formula	symmetry	system	functional	result	observed
La6HfSc2	C2/m	C2/m order with 67% unlike pairs	GGA-PBEsol	density of states within about 0.4 eV of the Fermi level 1.487 states/eV per atom; energy relative to the Immm order 1.623 meV/atom	-
α-Ti	P63/mmc	+1% biaxial strain in the (11-20) plane	GFN1-xTB (tight binding)	volume 18.5 Å³ per atom	unstrained Ti (P63/mmc): volume 17.66 Å³/atom (diffraction)